First-principles data

[r²SCAN+rVV10] rubidium tetrachloroplatinate (P4/mmm): calculated Kane energy of the transition across the least direct gap = 0.00 eV
[PBEsol with the coupling to phonons] Ti₃Mo₂In (P4/mmm): Sommerfeld coefficient γ = 18.83 mJ/(mol K²)
[r²SCAN+rVV10] hafnium pentatelluride (Cmcm): density = 6.72 g/cm³, energy above competing phases = -13 meV/atom, cohesive energy = 3.70 eV/atom, states at Fermi level = 0.03 per eV per atom [expt.: density = 6.858 g/cm³ (X-ray lattice constants)]
[HSE06 hybrid DFT] perovskite potassium tantalate: calculated least direct gap = 4.24 eV, density = 7.03 g/cm³, energy above competing phases = -67 meV/atom [expt.: smallest direct gap = 4.35 eV (single crystal, spectroscopic ellipsometry), density = 7.012 g/cm³ (cubic perovskite)]
[r²SCAN+rVV10] K3SnTe3 (C2/m): energy of formation = -0.98 eV per atom
[r2SCAN meta-GGA] zirconium tetrafluoride (P2₁/c): static permittivity = 10.3
[r2SCAN meta-GGA] SrCdBiH (P3m1): density = 6.75 g/cm³, energy above competing phases = 10 meV/atom, cohesive energy = 2.42 eV/atom
[GGA-PBE] Pb₂Bi₂O₄S (C2/m): volume = 20.7 Å³ per atom
[a calculation of effective masses (r²SCAN on HSE06's structure, without spin-orbit coupling)] Ba2PbWO6 (R-3): hole mass in the lightest direction = 0.45 mₑ, hole mass in the heaviest direction = 0.63 mₑ, holes' distance to the next band at their edge = 1.57 eV, electrons' least distance to the next band, among the states near their edge = 0.34 eV, holes' least distance to the next band, among the states near their edge = 1.16 eV, distance from the electrons' edge to the other spin's = 0.00 eV
[r2SCAN meta-GGA] Y₂Ti₃O₉ (P3̄c1): energy of formation = -3.51 eV per atom
[r²SCAN+rVV10] Cs2TiGe3O9 (P63/m): density = 4.85 g/cm³, energy above competing phases = -22 meV/atom, cohesive energy = 5.23 eV/atom
[HSE06 hybrid DFT] NaCdP (P4/nmm): calculated band gap = 0.92 eV
[r2SCAN meta-GGA] Pd₂PtH₂ (I4/mmm): net moment = 0.00 μB per atom
[r²SCAN+rVV10] AgIrO₂ (R3̄m): energy of formation = -0.50 eV per atom
[DD-r²SCANH with spin-orbit coupling] RbPH₂ (P2₁/m): excess of the least direct gap over the band gap by DD-r2SCANH = 0.00 eV
[HSE06 hybrid DFT] TaNbO₄Br₂ (P2₁/m): calculated band gap = 2.46 eV
[r2SCAN meta-GGA] CsLaF₄ (P4/mmm): energy of formation = -3.95 eV per atom
[GGA-PBEsol] ScRh2In (P4/mmm): phonon-limited resistivity at 300 K along the best direction = 11.29 μΩ cm, ratio of the highest to the lowest resistivity by direction = 15.14, phonon-limited resistivity at 77 K by Ziman's formula = 2.72 μΩ cm, rise of the phonon-limited resistivity with temperature at 300 K = 0.36 % per K, Drude lifetime of the electrons at 300 K = 26.1 fs, plasma energy in PBEsol = 3.38 eV
[HSE06 hybrid DFT] bismuth tantalate (C2/c): energy of formation = -2.25 eV per atom
[rev-vdW-DF2] demicheleite-(Br) (bismuth sulfobromide): volume = 27.4 Å³ per atom [expt.: volume = 26.00 Å³/atom (diffraction)]
[r2SCAN meta-GGA] Sr₁₉V₁₂O₄₉ (P3), non-spin-polarized: energy of formation = -3.08 eV per atom
[r2SCAN meta-GGA] RuIrB₄ (Pmm2): logarithmic mean energy of the phonons that couple in r2SCAN = 7.3 meV, London penetration depth without defects in r2SCAN = 91 nm, coherence length without defects in r2SCAN = 4 nm, spread of the superconducting gap over the Fermi surface in r2SCAN = 24 %, product of λ and the phonons' mean square energy in r2SCAN = 1782 meV²
[r²SCAN+rVV10, averaged at 300 K] Sr₃Sc₂O₅I₂ (I4/mmm): mean hole mass = 1.22 mₑ
[r2SCAN meta-GGA] Y₂Th₃MoO₁₂ (P4/nbm) (remark: or more): electron mass in the heaviest direction = 50 mₑ, hole mass in the heaviest direction = 50 mₑ